DFT results

CuPt-ordered Ga0.5Al0.5As
functional: GW (G₀W₀@PBE)
calculated lowest direct band-gap energy E_dir: 1.449 eV

ordered In0.125Ga0.375Al0.5N (Cm), +1% uniaxial strain along [001]
functional: PET-OMAD-S (machine-learned potential)
strain-induced change in total energy: 0.913 meV per atom
tension-positive uniaxial stress: 2.585 GPa

ordered Si0.5Ge0.3Sn0.2 (R3m), -1.2% uniaxial strain along [0001]
functional: r2SCAN
cell volume per atom: 23.5 Å^3/atom

InGa2Al3N6 (P3m1), -1% uniaxial strain along [0001]
functional: PET-MAD-S 1.6+D3(BJ) (machine-learned potential)
strain-induced change in total energy: 1.114 meV per atom
tension-positive uniaxial stress: -3.158 GPa

zinc-blende ZnS (F-43m), +0.5% biaxial strain in the (001) plane
functional: PBEsol
strain-induced change in total energy: 0.181 meV per atom
mean in-plane stress σ∥ (positive = tensile): 0.460 GPa

ordered In0.75Ga0.25P (P-43m), -2% biaxial strain in the (001) plane
functional: GLLB-SC
me*: 0.10 mₑ

ordered Mg0.5Zn0.5O (R-3m), -2% uniaxial strain along [0001]
functional: PBEsol
lowest q = 0 optical phonon frequency ν_opt (minus sign if imaginary): 175.1 cm-1
average high-frequency dielectric constant: 4.014

Ge3N4 (I-43d)
functional: PET-MAD-S 1.6 (machine-learned potential)
energy relative to the P63/m phase: 61.24 meV per atom

Ta2Ru3Co3 (Pmmm), +2.25% shear strain between [010] and [100]
functional: PBE
electronic density of states near the Fermi level (within about 0.2 eV): 1.090 states/eV per atom
strain-induced change in total energy: 3.643 meV per atom
shearing stress: 3.868 GPa

tetragonal HfO2
functional: r2SCAN
VRH shear modulus G: 64.42 GPa
Hill-averaged Young's modulus: 174.8 GPa
elastic constant C11: 396.1 GPa
elastic constant C12: 247.2 GPa
elastic constant C13: 71.87 GPa
observed: HfO2 (P21/c): shear modulus 109.2 GPa (powder, sonic resonance at room temperature); HfO2 (monoclinic, P21/c): Young's modulus 246 GPa (ceramic, 298 K)

HfSnTiN3 (P3m1)
functional: MACE-MPA-0 (machine-learned potential)
lowest q = 0 optical phonon frequency ν_opt (minus sign if imaginary): -56.08 cm-1

ZrMoTe4 (P-6m2), +1.5% biaxial strain in the (0001) plane
functional: rev-vdW-DF2
cell volume per atom: 28.4 Å^3/atom

ordered MgSe0.75S0.25 (Pm-3m), +3.6% shear strain between [001] and [110]
functional: GW (G₀W₀@PBE)
calculated lowest direct band-gap energy E_dir: 2.791 eV

TaSbBr (P3m1)
functional: rev-vdW-DF2
cell volume per atom: 24.2 Å^3/atom

AlTaSi2 (R3m), at 8 GPa
functional: PBE
electronic density of states near the Fermi level (within about 0.2 eV): 0.492 states/eV per atom
mean Fermi velocity ⟨vF⟩: 3.656 10⁵ m/s

CoAu2AgSn4 (P2/m), +1% uniaxial strain along [010]
functional: MACE-MPA-0 (machine-learned potential)
cell volume per atom: 22.0 Å^3/atom

CrB-type ZrNi, -2.4% biaxial strain in the (001) plane
functional: r2SCAN
calculated electronic band gap: 0.00 eV
observed: unstrained ZrNi (CrB type, Cmcm): band gap 0 eV (a metal, no gap)

InAlO3 (C2/m)
functional: PBE
remark: doubtful
direction-averaged hole mass mh (harmonic mean): 0.875 mₑ

InGaTe2 (I222)
functional: r2SCAN
cell volume per atom: 31.0 Å^3/atom

ZrPtNiSi2 (I-4m2)
functional: revPBE
electronic density of states near the Fermi level (within about 0.2 eV): 0.683 states/eV per atom

ordered Hf0.5Ti0.5O2 (Pc), -2.4% biaxial strain in the (001) plane, other dimensions held
functional: PBEsol
strain-induced change in total energy: 20.06 meV per atom
mean in-plane stress σ∥ (positive = tensile): -13.00 GPa

Na4RuIrO6 (C2)
functional: PBE
lattice constant a: 5.492 Å
length of lattice vector b: 9.507 Å
lattice parameter c: 5.665 Å
calculated density: 5.724 g/cm^3
mean nearest-neighbour distance: 2.127 Å
lattice parameter β (conventional cell): 109.3 degrees

HfSSe (P3m1)
functional: PBE0
calculated lowest direct band-gap energy E_dir: 3.078 eV

ordered InP0.8As0.2 (Imm2), +3% uniaxial strain along [010]
functional: PBE+D3
remark: doubtful: the gap is so narrow that the bands may be crossed or inverted
calculated electronic band gap: 0.10 eV